First-principles data

Calculations on TiIr$_{2}$Al$_{5}$ in I4/mmm with r²SCAN+rVV10 yield a volume per atom of 15 Å³ per atom.
Calculations on BaZnSi in P63/mmc (+2.4% biaxial strain in the (10-10) plane) with DFT-PBEsol yield a volume per atom of 27 Å³ per atom. As measured, unstrained BaZnSi (P63/mmc) has a volume of 26.90 Å³/atom (diffraction).
With EAM (force field), we obtain for NiCu3Al in I4mm (remark: doubtful: it relaxed to a cell whose proportions differ from the given one's by over 8%) a volume per atom of 13 Å³ per atom.
With DFT (r2SCAN), we obtain for CaPdRuGe2 in I-4m2 a volume per atom of 18 Å³ per atom.
With DFT (r2SCAN), we obtain for Pt$_{6}$Al in R$\bar{3}$ a volume per atom of 15 Å³ per atom.
With rVV10, we obtain for C6H22Br4N2Sn in P-1 (at 1 GPa) a volume per atom of 11 Å³ per atom.
Calculations on Hf$_{4}$GaS$_{8}$ in F$\bar{4}$3m with PET-OMat-S (machine-learned potential) yield a volume per atom of 22 Å³ per atom.
Calculations on simple cubic BaBiO$_{3}$ with PET-OMat-S (machine-learned potential) yield a volume per atom of 17 Å³ per atom. Measurements on BaBiO3 (C2/m) find a volume of 16.42 Å³/atom (diffraction).
With r²SCAN+D3(BJ), we obtain for C20H10N4S2 in P-1 (at 2 GPa) a volume per atom of 10 Å³ per atom.
With DFT (r2SCAN), we obtain for Os$_{2}$PO$_{5}$ in I4$_{1}$/amd a volume per atom of 12 Å³ per atom.
With HSE06+D3, we obtain for C$_{6}$H$_{8}$O$_{5}$ in P2/c (at 4 GPa) a volume per atom of 7 Å³ per atom. Measurements on C6H8O5 (P2/c) at ambient pressure find a volume of 8.54 Å³/atom (203 K, diffraction).
Calculations on Ag$_{3}$VO$_{4}$ in P$\bar{4}$3m with MACE-MPA-0 (machine-learned potential) yield a volume per atom of 16 Å³ per atom. As measured, Ag3VO4 (C2/c) has a volume of 14.58 Å³/atom (100 K, diffraction).
Calculations on In$_{2}$SnGeTe$_{4}$ in P$\bar{1}$ (P2/m ordered phase) with MACE-MPA-0 (machine-learned potential) yield a volume per atom of 30 Å³ per atom.
Calculations on Zr3IrCoNiAl3 in P-6 (+2.4% biaxial strain in the (0001) plane) with DFT-PBEsol yield a volume per atom of 16 Å³ per atom.
Calculations on CaBi2TiO6 in R3 (at 16 GPa) with DFT-PBEsol yield a volume per atom of 12 Å³ per atom.
With SevenNet-0 (machine-learned potential), we obtain for Mn$_{3}$PO$_{7}$ in R3m a volume per atom of 12 Å³ per atom.
Calculations on BaSnCl$_{4}$ in P4/mmm with SCAN yield a volume per atom of 30 Å³ per atom.
With DFT-PBEsol, we obtain for BaCaCdAs2 in Cmc21 a volume per atom of 28 Å³ per atom.
Calculations on Cu$_{4}$Zn$_{5}$ in I4/mmm (+2% (001) biaxial strain) with PET-MAD-S 1.6 (machine-learned potential) (remark: doubtful: it relaxed to a cell whose proportions differ from the given one's by over 8%) yield a volume per atom of 13 Å³ per atom.
Calculations on Zr$_{4}$HfAlN$_{6}$ in C2/m (-0.5% (001) biaxial strain) with DFT (r2SCAN) yield a volume per atom of 13 Å³ per atom.
Calculations on ReCl$_{4}$ in Cmmm with r²SCAN+rVV10 (remark: doubtful: it relaxed to a cell whose proportions differ from the given one's by over 8%) yield a volume per atom of 23 Å³ per atom.
Calculations on Mg4RuAg3 in P4/mmm with DFT-PBEsol yield a volume per atom of 17 Å³ per atom.
With rev-vdW-DF2, we obtain for NiGeS$_{2}$ in P4/nmm a volume per atom of 19 Å³ per atom.
Calculations on TaRe$_{2}$Se$_{4}$Te$_{2}$ in P3m1 with rev-vdW-DF2 yield a volume per atom of 24 Å³ per atom.